First-principles data

1. B1 GaN: MACE-MPA-0 (machine-learned potential) E − E_WZ 505.7 meV per atom
2. pyrochlore Lu₂Ti₂O₇, uniaxial strain ∥ [001]: +1%, transverse dimensions constant: HSE theoretical band gap 4.30 eV
3. GaAlP2 (P3m1), +2% uniaxial strain along [11-20]: DFT-LDA E_strain 3.199 meV per atom, σ_uniaxial (tensile > 0) 2.576 GPa
4. cubic MgO₂, under biaxial strain of -3% in the (001) plane: optB88-vdW theoretical band gap 3.79 eV [lab value: MgO2 (Pa-3): optical gap = 4.41 eV (nanostructure, UV-Vis absorption)]
5. W₃Cr (Pm3̄n): LAK (remark: doubtful) density of states N(E) averaged over approximately E_F ± 0.2 eV 0.327 states/eV per atom
6. Al₂AsSb (R3m): GGA-PBEsol transverse sound velocity v_t of the polycrystalline aggregate 2.867 km s⁻¹, Debye characteristic temperature from elastic data 320.9 K
7. V2PtC (R3m): PET-OMat-S (machine-learned potential) (remark: without LO-TO splitting) highest optical phonon frequency at Γ 718 cm⁻¹
8. CsLuO₂ (P6₃/mmc): r²SCAN calculated density 7.936 g/cm3, avg. NN distance r_NN 2.480 angstrom, lattice constant a 3.472 angstrom, lattice constant c 13.62 angstrom, ⟨d_NN⟩ (Cs site, 6-fold coordination) 3.050 angstrom [lab value: CsLuO2 (phase not stated): density = 7.8 g/cm³]
9. CdZnSi₂As₄ (I4̄): r²SCAN (remark: without LO-TO splitting) highest optical phonon frequency at Γ 394 cm⁻¹
10. Ag₃VS₂Se₂ (Cmm2): DFT-LDA theoretical band gap 0.51 eV
11. TiPtSi (F4̄3m), under biaxial strain of +0.5% in the (001) plane: GGA-PBEsol wavenumber of the lowest-lying optical phonon at the Brillouin zone centre (negative if imaginary) 255.8 cm⁻¹, κ_l,avg (300 K) 30.68 W/mK, phonon thermal conductivity perpendicular to the c-axis at room temperature 30.41 W/mK, c-axis κ_lat at room temperature 31.22 W/mK, mean κ_lat of the monoisotopic crystal at room temperature 32.14 W/mK
12. Sr₂Lu₂Cu₂Se₃S₃ (Cm): HSE calculated density 6.020 g/cm3, avg. NN distance r_NN 2.546 angstrom, lattice constant a 13.29 angstrom, lattice parameter b 3.978 angstrom, lattice constant c 10.28 angstrom, β angle of the conventional unit cell 91.17 deg
13. Fr2Ga2Bi2O (C2/m): r2SCANh mean atomic volume 33.5 Å³ per atom
14. pyrite FeS₂ (Pa3̄): PBEsol+DMFT max. long-lived d moment (PM state) 0.024 μB, largest instantaneous d-shell moment m_inst 1.430 μB
15. TiIn₃ (I4/mmm): OFR2 theoretical band gap 0.00 eV
16. CdZnGe₂Bi₄ (I4̄): PET-OMat-S (machine-learned potential) ΔH_f 0.16 eV atom⁻¹
17. VZr₂S₃Se₃ (P3m1): rVV10+SOC density of states N(E) averaged over approximately E_F ± 0.2 eV 0.289 states/eV per atom, largest local magnetic moment (spin contribution) 1.253 μB, largest orbital moment magnitude on any atom 0.019 μB
18. Na₂H₂ClF₃ (Pm), under biaxial strain of +1.5% in the (001) plane: MACE-MPA-0 (machine-learned potential) (remark: without LO-TO splitting) highest optical phonon frequency at Γ 1694 cm⁻¹
19. La4Al2O (I4/mmm): HSE03 (remark: without LO-TO splitting) highest optical phonon frequency at Γ 351 cm⁻¹
20. In₂CN₂O₂ (P6₃/mmc): revTPSS (remark: doubtful) m_h* (harmonic average over directions) 1.371 m₀
21. Li₂TeIBr₅ (Cm): ωB97X theoretical direct band gap 6.719 eV
22. BaZnO₂ (Cmcm), biaxially strained by +2% in the (010) plane, cell otherwise fixed: r²SCAN E_strain 8.413 meV per atom, average in-plane normal stress (+ tensile, − compressive) 4.153 GPa
23. AgZn₂AlTe₄ (I4̄2m), under 1.5 GPa: r²SCAN mean atomic volume 28.8 Å³ per atom
24. Pd₃LiAg₂O₆ (P2/m): SevenNet-0 (machine-learned potential) ΔH_f -0.55 eV atom⁻¹